DFT results

Experiment gives KClO3 (P21/m) a band gap of 8.0 eV (reflection and photoemission yield spectra). Experiment gives KClO3 (monoclinic, P21/m) a density of 2.32 g/cm³ (specific gravity). With HSE06, we obtain for KClO3 in R3m a computed least direct gap of 7.07 eV, a density of 2.33 g/cm³ and an energy above competing phases of 158 meV/atom.